crystal; space group; system; measured; method; remark; result
Na2SiTeO6; R3; V substituting for Te, 1 in 4; -; GGA-PBEsol; doubtful: two programs disagree under PBEsol; energy of substitution -2.2 eV
Al3 Ta5; Cmmm, No. 65; -; -; GAM; -; DOS near EF (about ±0.4 eV) 0.567 states/eV per atom
Ga1 Ir3 La2; R-3m, No. 166; neutral vacancy on the La sublattice, 24-atom cell; -; r2SCAN+rVV10; -; DOS near EF (about ±0.4 eV) 0.523 states/eV per atom
In1 Pd1; P6/mmm, No. 191; neutral He interstitial defect, 36-atom cell; -; SOGGA; -; DOS near EF (about ±0.4 eV) 0.393 states/eV per atom
Ir1 Nb2 Pd1 Si2 (010) surface; Pmc21, No. 26; 14.6 Å film; -; MACE-MPA-0 (machine-learned potential); -; surface energy γ 2.3 J m-2
SnTe (tin telluride); Pnma, No. 62; 2D form, 1 layer; SnTe (ferroelectric distorted rock salt, 1 unit cell thick, Fm-3m): band gap = 1.5 eV (few layers, film, 0.63 nm, (001) face, 4.7 K, scanning tunneling spectroscopy); HSE; -; theoretical smallest direct gap 1.113 eV
ordered Sc0.5In0.5N (11-20) surface; P3m1, No. 156; 3.6 Å film; -; GGA-PBEsol; -; ionization potential 4.5 eV
M-gadolinium tantalate (110) surface; -; 14.4 Å film; -; N12; -; net magnetization 1.2 μB per atom
Ag1 B1 Pt2; P21/m, No. 11; Zn at the Ag position, 1 in 8; -; HSE; -; energy of substitution -0.7 eV
In4 Nb1 O16 Ta3; C2, No. 5; -; -; GGA-PBEsol; -; electron band mass 3.09 m_0
ZnO (zinc oxide); P3m1, No. 156; Cd at the Zn position (site 4 of 5), 1 in 15; -; LDA; doubtful: it includes the strain energy of another functional's geometry; energy of substitution 1.2 eV
Ni5 Pt3 Zr1; Imm2, No. 44; -; -; EAM (force field); -; incompressibility 185 GPa
Ba1 Pt1 Zn1; P63/mmc, No. 194; -; -; GGA-PBEsol; doubtful; DOS near EF (about ±0.4 eV) 0.404 states/eV per atom
Al8 Cu1 (110) surface; I4/mmm, No. 139; 11.9 Å film; -; rev-vdW-DF2; -; workfunction 4.5 eV
Hf2 S3 Se5 Ta2; Pm, No. 6; -; -; r2SCAN+D3(BJ); -; avg. interlayer spacing 6.124 angstrom
Mg3Au2In; Pmc21; Zn substituting for In, 1 in 4; -; r²SCAN; -; "a-axis length 4.464 angstrom; unit-cell edge length b 8.611 angstrom; lattice parameter c 5.946 angstrom; ⟨dNN⟩ (dopant site, 13-fold coordination) 3.079 angstrom; change in average atomic volume -2.974 %"